Calculated properties

| Compound | Space group | System | lab value | Theory | Remark | Result |
|---|---|---|---|---|---|---|
| Ga5As4Sb | Imm2 | (100) surface, 6.1 Å film | - | GGA-PBE | - | calculated band gap 0.2 eV |
| HfZrTa2Se8 | - | sheet | - | GGA-PBE | doubtful | density of states within about 0.4 eV of the Fermi level 0.404 states/eV per atom |
| rocksalt CZr(001) slab | Fm-3m | 7.0 Å slab | - | GGA-PBEsol | - | density of states within about 0.2 eV of the Fermi level 0.194 states/eV per atom |
| D022 NbPd3(100) slab | - | 3.9 Å slab | - | GGA-PBE | doubtful: it includes the strain energy of another functional's geometry | surface energy 2.0 J/m2 |
| zinc-blende AlP | F-43m | - | electronic permittivity 7.4 (cubic), refractive index 3.03 (near the band-gap wavelength) | GGA-PBEsol | - | mean electronic relative permittivity 8.335; long-wavelength refractive index (mean over directions) 2.887; birefringence (extraordinary less ordinary index) 0.000 |
| Ag2In | R-3m | - | - | MACE-MPA-0 (machine-learned potential) | - | formation energy 0.0 eV/atom |
| As2BaCu2 | - | slab cut parallel to the (101) plane, ~8 Å thick, indexed on the ordered crystal's axes, outermost As replaced by P | - | GGA-PBEsol | - | density of states within about 0.2 eV of the Fermi level 0.358 states/eV per atom |
| PbSn2O3 | P4/nmm | In substituting for Sn (site 2 of 2), 1 in 8 | - | rev-vdW-DF2 | - | calculated gap between filled and empty levels 0.000 eV |
| B6Ca | Pm-3m | C substitutional on B, 8.33% C doping | - | GGA-PBE | - | calculated gap between filled and empty levels 0.000 eV |
| BiSbSeTe2 | - | free-standing 2D crystal | - | HSE | - | electron affinity 4.4 eV |
| GeNi4Si(100) slab | Pmn21 | 5.6 Å slab | - | DFT-LDA | doubtful: it includes the strain energy of another functional's geometry | surface energy 2.3 J/m2 |
| GaS | P-6m2 | free-standing 2D crystal, 2-layer slab | GaS (P63/mmc): ionisation energy 6.5 eV (ultraviolet photoemission in ultrahigh vacuum) | PBE+D4 | - | ionization energy 6.0 eV |
| zinc-blende SiGe | F-43m | - | - | revPBE | - | calculated smallest direct gap 1.641 eV |
| rhombohedral perovskite AlLaO3 | - | - | static permittivity 23.7 (rhombohedral, polycrystal, orientational average, capacitance) | DFT-LDA | - | static dielectric constant 25 |
| BiGeSbTe4 | R3m | free-standing 2D crystal, 1-layer-thick film | - | r²SCAN+rVV10 | doubtful | ionization energy 5.4 eV |
| BaSe2 | C2/c | - | volume 33.10 Å³/atom (diffraction) | r²SCAN | - | volume 34 Å³/atom |
| GaInSeTe | R3m | free-standing 2D crystal, 3-layer slab | - | PET-OMAD-S+D3(BJ) (machine-learned potential) | - | cleavage energy 0.5 J/m2 |
| Ge2Si9Sn | P31m | - | - | MACE-MPA-0 (machine-learned potential) | - | shear modulus (Hill average) 46.38 GPa; Young's modulus (Hill average) 117.1 GPa; highest zone-centre vibration of the computed cell 401.4 cm⁻¹; energy of mixing from SnSi3 and GeSi3 in the P3m1 structure -7.775 meV/atom; Poisson's ratio (Hill average) 0.262; Vickers hardness (empirical estimate) 7.003 GPa |
| Co2RuSi3V3 | Imm2 | - | - | MACE-MPA-0 (machine-learned potential) | - | bulk modulus 137 GPa |
| AgAl2Co | P4/mmm | Zn substitutional on Al, substitution level 1/16 | - | r²SCAN | - | lattice constant a 2.877 Å; lattice constant c 6.653 Å; mean distance from the doped site to its 4 nearest neighbours 2.508 Å; change in volume per atom -0.173 % |
| As3Ga4P | P-43m | - | - | DFT-LDA | - | volume 22 Å³/atom |
| C2SiSn | P3m1 | neutral Sn monovacancy (site 1 of 3), supercell size: 36 atoms | - | GGA-PBE | doubtful: the moment doesn't fit the electron count, so bands are partly filled on this k-mesh | calculated gap between filled and empty levels 0.000 eV |
| Co3V | I4/mmm | - | - | DFT-LDA | - | net magnetic moment 0.4 μB/atom |
| Sb4SeTe5 | C2/m | free-standing 2D crystal, 1-layer-thick film | - | LAK | doubtful: it includes the strain energy of another functional's geometry | formation energy 0.0 eV/atom |